First-principles data

HgAsP in R3m, no. 160, (112̄0)-oriented surface, 8.7 Å thick film; DFT (PBEsol); ionization potential (IP): 4.6 eV
Sr2Pb in Pnma, (001) surface, 5.0 Å film; HSE06 hybrid DFT (remark: doubtful: the run may have ended in a false, metastable or unconverged electronic or spin state); ionization potential (IP): 2.6 eV
SnPtS₂Se₂, point defect Vac_{Sn}⁰ in a sheet, 36-atom supercell; r2SCAN+D3(BJ)-ATM (remark: doubtful); ionization potential (IP): 5.5 eV
Ca₃N₂ in P3̄m1, no. 164, (101̄1)-oriented surface, 14.8 Å thick film; DFT (PBEsol); ionization potential (IP): 2.4 eV
SnZnSSe in P3m1, no. 156, isolated sheet, 3 layers thick; TASK (remark: doubtful); ionization potential (IP): 4.9 eV
CuTeSeCl in P2₁/c, no. 14, isolated sheet, 3 layers thick; MS1; ionization potential (IP): 5.2 eV
LiLa₂O₃H in Immm, no. 71, (010)-oriented surface, 3.7 Å thick film; N12-SX; ionization potential (IP): 5.2 eV
bialkali antimonide CsK₂Sb, (110)-oriented surface, 9.1 Å thick film; SCAN+rVV10; ionization potential (IP): 2.7 eV [experiment: CsK2Sb (Fm-3m): ionisation energy = 2.1 eV (film)]